Computed values

Ge4SeTe3 (space group C2/m); GGA-PBEsol; volume per atom: 24.5 A^3/atom
cubic double perovskite BYNO, applied [110]–[001] shear of +5.4%; HSE06@PBE; calculated band gap Eg: 4.70 eV; vs experiment: unstrained Ba2YNbO6 (Fm-3m): band gap = 3.8 eV (powder, diffuse reflectance)
MgTe (space group F-43m); DFT-LDA; total (electronic + ionic) dielectric constant: 7.8; vs experiment: MgTe (β, wurtzite, P63mc): static permittivity = 6.1
SnPbSr2O6 (space group P4/mmm); GGA-PBEsol (remark: doubtful); electronic density of states near the Fermi level (within about 0.2 eV): 0.026 states/eV per atom
Hf2Si2PI (space group P4mm), +1% uniaxial strain parallel to [001]; GGA-PBEsol (remark: doubtful); electronic density of states near the Fermi level (within about 0.2 eV): 0.196 states/eV per atom
Al2CuNi (space group P2/m), (001) biaxial strain, ε = -0.5%; GGA-PBEsol; length of lattice vector a: 4.268 Å; lattice parameter b: 2.697 Å; lattice parameter c: 4.699 Å; D_calc: 5.816 g/cm³; average nearest-neighbor distance ⟨dNN⟩: 2.524 Å; minimum first-shell coordination distance d_min of Cu: 2.524 Å
Al2ScIn3N6 (space group P31m); GGA-PBE; harmonic mean of the directional hole effective masses: 0.551 m0; polycrystalline shear modulus in the Voigt-Reuss-Hill approximation: 64.44 GPa; Hill-averaged Young's modulus: 168.4 GPa; stiffness matrix element C11: 235.4 GPa; stiffness matrix element C12: 110.3 GPa
FeVSrO4 (space group Cm); PBE+U; maximum spin magnetic moment on a single atom: 4.130 Bohr magnetons
CdK4P2 (space group R-3m); DFT-LDA (remark: without LO-TO splitting); ω_max(Γ): 355 cm-1; vs experiment: highest zone-centre phonon = 355 cm⁻¹ (powder, far-infrared absorption)
Tl2Ag2AsCl (space group Pmn21), -2% uniaxial strain parallel to [001]; GGA-PBE; volume per atom: 29.0 A^3/atom
ordered CdS0.5Se0.5 (space group Cm); GGA-PBEsol; electron effective mass m*: 0.08 m0
filled skutterudite Fe4LaAs12 (space group Im-3); optB86b-vdW; net magnetic moment μ: 0.05 Bohr magnetons per atom; vs experiment: saturation moment per atom = 0.00353 μB (filled skutterudite)
ordered W0.5Mo0.5O2 (space group Cmmm), +0.75% uniaxial strain parallel to [010]; RPBE; DOS(EF): 0.299 states/eV per atom
Ti3WS3Se5 (space group Pm), +2.25% (001) biaxial strain, out-of-plane dimension fixed; PBE+D3(BJ); electronic density of states near the Fermi level (within about 0.4 eV): 0.552 states/eV per atom; strain energy: 10.53 meV/atom; mean biaxial stress (tension positive): 4.022 GPa
ordered Mg0.5Zn0.5Se (space group P3m1); vdW-DF-cx; harmonic mean of the directional hole effective masses: 0.366 m0; polycrystalline shear modulus in the Voigt-Reuss-Hill approximation: 16.94 GPa; Hill-averaged Young's modulus: 45.78 GPa; stiffness matrix element C11: 76.80 GPa; stiffness matrix element C12: 40.35 GPa
zirconium monosulfide (ZrS) (space group P4/nmm), (100) biaxial strain, ε = +2%; PET-MAD-S 1.6 (machine-learned potential); volume per atom: 19.2 A^3/atom; vs experiment: unstrained ZrS (P4/nmm): volume = 19.88 Å³/atom (diffraction)
TiVGe2Si2 (space group C2), on the lattice of TiTaGe2Si2; revPBE; electronic density of states near the Fermi level (within about 0.2 eV): 0.391 states/eV per atom
Ag11CuSn4 (space group Pm), -2% biaxial strain in the (001) plane; GGA-PBE; strain energy: 5.116 meV/atom; mean biaxial stress (tension positive): -1.966 GPa
CuPt-ordered Ga0.5Al0.5As; GGA-PBE; lowest zone-centre optic mode frequency (negative when imaginary): 67.39 cm-1
Cu2InAlO4 (space group P2/m); GGA-PBEsol; harmonic mean of the directional hole effective masses: 1.123 m0
Ni2CoSi6 (space group Immm), pressure: 2.5 GPa; DFT-LDA; calculated band gap Eg: 0.00 eV
BiK2SbF12 (space group Cmmm), +3% uniaxial strain parallel to [100]; GGA-PBEsol; length of lattice vector a: 7.699 Å; lattice parameter b: 7.514 Å; lattice parameter c: 9.835 Å; D_calc: 3.718 g/cm³; average nearest-neighbor distance ⟨dNN⟩: 2.040 Å; minimum first-shell coordination distance d_min of K: 2.590 Å
LiAg2Cl2Br (space group P3m1), +3% (0001) biaxial strain, out-of-plane dimension fixed; GGA-PBE; electron effective mass m*: 0.32 m0
Nb2TaN3 (space group C2/m); r2SCAN+rVV10; calculated band gap Eg: 0.00 eV
In2NP (space group Pmc21); PET-MAD-S 1.6 (machine-learned potential); volume per atom: 20.1 A^3/atom
tetragonal PbTiO3 (space group P4mm), +2% biaxial strain in the (001) plane, other dimensions held; DFT-LDA; calculated band gap Eg: 1.59 eV
NaCs2SbCl6 (space group P4/mmm), P4/mmm configuration, 67% heteroatomic pairs; PET-MAD-S 1.6 (machine-learned potential); volume per atom: 31.5 A^3/atom
Cu3Co3RuNb (space group P-4m2); SevenNet-l3i5 (machine-learned potential); volume per atom: 12.3 A^3/atom
Zn2CdMgSe4 (space group P3m1); HSE06@PBE; calculated smallest valence-to-conduction band gap at the same k-point: 1.751 eV
InAg7AuSb (space group Pm); GGA-PBEsol; electronic density of states near the Fermi level (within about 0.2 eV): 0.296 states/eV per atom
wurtzite gallium arsenide, -0.75% uniaxial strain parallel to [11-20]; HSE06@PBE; calculated smallest valence-to-conduction band gap at the same k-point: 1.367 eV; vs experiment: unstrained GaAs (zincblende, F-43m): band gap = 1.42 eV (300 K, spectroscopic ellipsometry)
CoAl2F9 (space group Cmcm); PBE+U; length of lattice vector a: 7.092 Å; lattice parameter b: 12.42 Å; lattice parameter c: 7.326 Å